Simulation summary

Calculations on Hf₂WTi₂C₅ (hafnium tungsten titanium carbide) (R3m, No. 160) (+2.25% uniaxial strain along [1-100]) with PBE yield a density of states N(E) averaged over approximately EF ± 0.2 eV of 0.241 states/eV per atom, an E(ε) − E(0) of 7.919 meV/atom and a uniaxial stress (+ tensile, − compressive) of 10.08 GPa.
With LDA, we obtain for Ga₃ScAl₂N₆ (gallium scandium aluminum nitride) (P31m, No. 157) a heat of formation of -1.3 eV/atom.
With r2SCAN+rVV10, we obtain for CdI2-type FeBr2 (P-3m1) (+2% uniaxial strain along [11-20], other dimensions held) a total magnetic moment per atom of 1.3 Bohr magnetons per atom. In the lab, unstrained FeBr2 (P-3m1) shows a saturation moment per atom of 1.416 μB (in a saturating field, 4.2 K, magnetization above the metamagnetic transition at 3.15 T).
With HSE06, we obtain for KEuHfCrO₆ (F-43m, No. 216) a calculated VBM–CBM gap of 0.0 eV.
With PBEsol, we obtain for TaNb₂N₃ (tantalum niobium nitride) (Immm, No. 71) (at 2 GPa) an average volume per atom of 11 Å^3/atom.
Calculations on InGaN2 (P-4m2) (+0.5% biaxial strain in the (001) plane) with PBEsol (remark: without LO-TO splitting) yield a highest optical phonon frequency at Γ of 607 cm^-1.
With PBEsol, we obtain for ordered Sn₀.₂₅Si₀.₇₅O₂ (C2/m, No. 12) (+1% biaxial strain in the (010) plane) an E(ε) − E(0) of 2.176 meV/atom and a ⟨σ∥⟩ (tension positive) of 4.244 GPa.
Calculations on SnO₂ (tin oxide) (I4/m, No. 87) with PBEsol yield a heat of formation of -1.5 eV/atom. When SnO2 (tetragonal, P42/mnm) is measured, the formation enthalpy is -577.6 kJ/mol, or -1.995 eV/atom (298.15 K).